Calculated properties

At the rev-vdW-DF2 level, SnZnO2 (C2/m) shows an effective mass of electrons of 0.15 m₀. At the LAK level, Mg2ZnO3 (I4/mmm) shows a calculated energy gap of 3.39 eV. According to GGA-PBEsol, rock-salt TiN (Fm-3m) has a density of states within about 0.2 eV of the Fermi energy of 0.390 states/eV per atom and an average electron speed at the Fermi level of 7.524 10⁵ m/s. According to GGA-PBEsol, ordered Ga0.5Al0.5P (P3m1) (under 0.5 GPa) has a volume of 20.1 Å³/atom. According to PW91, the Nb-Al compound NbAl5 (R-3c) (remark: doubtful: the average over energy may be far from the value at the Fermi level itself, and can even change the other way) has a density of states within about 0.4 eV of the Fermi energy of 0.295 states/eV per atom. At the r²SCAN level, Zr2MoRu3Si3 (zirconium molybdenum ruthenium silicide) (Amm2) shows a unit-cell parameter a of 3.721 Å, a lattice constant b of 10.98 Å, a c-axis lattice parameter of 6.697 Å, a crystal density of 8.082 g/cm³ and a mean NN distance of 2.528 Å. According to rev-vdW-DF2, ordered MoSe0.5Te1.5 (P3m1) (-1% (0001) biaxial strain) has a calculated minimum direct energy gap of 0.904 eV. According to SevenNet-l3i5 (machine-learned potential), ordered Ga0.5Al0.5N (P3m1) has a volume of 11.2 Å³/atom. At the PET-MAD-S 1.6 (machine-learned potential) level, B4N3P (Pmm2) (uniaxial strain ∥ [010]: +3.6%) shows a volume of 7.4 Å³/atom. At the rSCAN level, cubic CaZrO3 (Pm-3m) (under 6 GPa) shows a volume of 13.4 Å³/atom. Measurements on CaZrO3 (Pm-3m) at ambient pressure find a volume of 12.99 Å³/atom (diffraction). According to r2SCAN+D3(BJ), matlockite-type CaHBr ((001) biaxial strain, ε_∥ = +2%, ε_⊥ = 0) (remark: without LO-TO splitting) has an ω_max(Γ) of 1021 cm⁻¹. According to WC, Ga3Al2As2Sb3 (Cm) has a volume of 26.6 Å³/atom. At the GGA-PBEsol level, HfW5N6 (C2/m) shows an average of the 6 shortest interatomic distances from the Hf site of 2.215 Å. At the GGA-PBEsol level, ordered Si1.5Ge0.5C (Pmm2) ((010) biaxial strain, ε_∥ = +1.6%, ε_⊥ = 0) (remark: doubtful: the k-mesh, or the interpolation on it, may be too coarse) shows a mean NN distance of 2.002 Å, a smallest first-neighbour distance of germanium of 2.330 Å and a distance from Ge to its farthest first-shell neighbor of 2.415 Å. At the GGA-PBE level, MgGeO3 (R32) (-1.6% biaxial strain in the (11-20) plane) shows a strain energy E_s of 5.907 meV per atom and a mean in-plane stress σ_∥ (positive = tensile) of -5.741 GPa. According to PET-OMAD-S (machine-learned potential), TaWMoP3 (tantalum tungsten molybdenum phosphide) (P-6) has a volume of 14.6 Å³/atom.